Simulation summary

HSE06+D3 run on C2H3InClN in P21/m, at 0.5 GPa finished: mean electron mass = 0.18 m_e
r2SCAN run on orthorhombic Fe7Pt in Pmmm, in the Fe7Ni lattice finished: density of states within about 0.2 eV of the Fermi level = 0.405 states/eV per atom, spin polarisation near the Fermi level = -37.81 %, shear modulus (Hill average) = 91.11 GPa, Young's modulus (Hill average) = 243.6 GPa, largest spin moment on one atom = 3.002 μB, Poisson's ratio (Hill average) = 0.337
MACE-MPA-0 (machine-learned potential) run on cubic Mn4Co8SnPb3 in Pm-3m, under uniaxial strain of +0.8% in the [001] direction finished: volume = 14.3 Å³/atom
PET-OMAD-S (machine-learned potential) run on orthorhombic GaVS4 in Pnc2 finished: shear modulus (Hill average) = 36.82 GPa, Young's modulus (Hill average) = 94.99 GPa, Poisson's ratio (Hill average) = 0.290, longitudinal speed of sound in a polycrystal = 5.560 km/s, transverse speed of sound in a polycrystal = 3.023 km/s, elastic Debye temperature = 389.7 K
r2SCAN run on rhombohedral Hf2Zr2N3 in R3m, under uniaxial strain of -0.8% in the [0001] direction finished: density of states within about 0.2 eV of the Fermi level = 0.632 states/eV per atom, energy relative to the unstrained cell = 0.911 meV/atom, uniaxial stress, positive in tension = -2.701 GPa
PET-OMat-S (machine-learned potential) run on YbScRh2Te2 in P-4m2 finished: volume = 21.7 Å³/atom
r2SCAN run on monoclinic cobalt arsenic sulfide (CoAsS) in P2/m finished: volume = 14.9 Å³/atom; vs experiment: CoAsS (Pca21): volume 14.51 Å³/atom (diffraction)
r2SCAN run on orthorhombic Ba3ZrTi2O9 in Pmm2, pressurized to 6 GPa finished: longest distance from Zr to its first shell of neighbours = 2.118 Å, change in volume = -3.738 %
LDA (VWN) run on tetragonal Mn4Ni5 in I4/mmm (remark: not the ground state) finished: net moment = 1.54 μB/atom
rVV10 run on CH2ClI in Pna21, -1% biaxial strain in the (001) plane finished: mean electron mass = 1.17 m_e
r2SCAN+SOC run on monoclinic Pd2AlSi in P2_1/c (remark: doubtful: it includes the strain energy of another functional's geometry) finished: energy of formation = -0.68 eV/atom
PBEsol run on rhombohedral Rh2Cu2Zn in R-3m (remark: without LO-TO splitting) finished: top optical phonon = 250 cm-1
r2SCAN run on Th3P4-type U3Sb4 finished: largest spin moment on one atom = 2.225 μB; vs experiment: ordered moment 1.72 μB (Th3P4 type, for U, U1-4 sites, net moment along [001])
HSE06 run on thortveitite-type indium disilicate, -4.5% (010) biaxial strain finished: volume = 11.5 Å³/atom; vs experiment: unstrained In2Si2O7 (C2/m): volume 11.89 Å³/atom (300 K, diffraction)
r2SCAN run on rhombohedral PbTaNbV2O11 in R3m, -1% (0001) biaxial strain (remark: doubtful) finished: hole mass (harmonic mean over directions) = 1.988 m_e
r2SCAN run on rhombohedral Zr5Al2B3 in R-3m, in the Zr5Al2C3 lattice finished: density of states within about 0.2 eV of the Fermi level = 0.704 states/eV per atom
r2SCAN+D3(BJ) run on monoclinic C4H21NO6 in P2_1/m, pressurized to 2 GPa finished: volume = 6.9 Å³/atom; vs experiment: C4H21NO6 (P21/m) at ambient pressure: volume 8.44 Å³/atom (190 K, diffraction)
r2SCAN run on rhombohedral ordered Mg0.5Hg0.5S0.25Se0.75 in R3m, under uniaxial strain of +0.75% in the [1-100] direction finished: volume = 27.0 Å³/atom
TPSS run on Ga8P7Sb in I-42m, +1.6% biaxial strain in the (001) plane finished: mean electron mass = 0.14 m_e
r2SCAN run on monoclinic ordered AuAlSe0.5S1.5 in C2 finished: transverse speed of sound in a polycrystal = 1.737 km/s, elastic Debye temperature = 206.3 K
MACE-MPA-0 (machine-learned potential) run on rhombohedral Nb2ZnAl3 in R-3m finished: volume = 15.8 Å³/atom
LAK run on hexagonal Mg3Y3RhAgZn in P-6 (remark: doubtful: it includes the strain energy of another functional's geometry) finished: energy of formation = -0.39 eV/atom
LDA run on orthorhombic barium platinate (BaPtO3) in Cmcm finished: calculated smallest direct gap = 0.565 eV
SevenNet-0 (machine-learned potential) run on tetragonal neptunium tetrafluoride (NpF4) in I4_1/amd (remark: doubtful: it relaxed to a cell whose proportions differ from the given one's by over 8%) finished: bulk modulus = 34 GPa
PBEsol+DMFT run on orthorhombic Hf3NiC in Cmcm finished: largest lasting moment of a d shell in the paramagnet = 0.047 μB, largest instantaneous moment of a d shell = 1.057 μB, mass enhancement of the quasiparticles = 1.064
PET-MAD-S 1.6 (machine-learned potential) run on tetragonal Sc5InN6 in P4/mmm finished: energy of formation = -1.84 eV/atom
MS0 run on In3PAs2 in Pm, Pm order with 44% unlike pairs (remark: doubtful: the gap is so narrow that the bands may be inverted) finished: mean electron mass = 0.02 m_e
r2SCAN run on La3In3ZrTe8 in R-3m finished: volume = 37.9 Å³/atom
LDA run on trigonal W2TaS2Se2Te2 in P3m1 finished: density of states within about 0.2 eV of the Fermi level = 0.491 states/eV per atom
rVV10 run on cubic Ge3Cl8 in F-43c, pressurized to 6 GPa (remark: doubtful) finished: hole mass (harmonic mean over directions) = 7.263 m_e
PBEsol run on VI3, sheet finished: largest spin moment on one atom = 1.934 μB
r2SCAN run on Mg2AgAlS4 in Ama2 finished: energy of formation = -1.26 eV/atom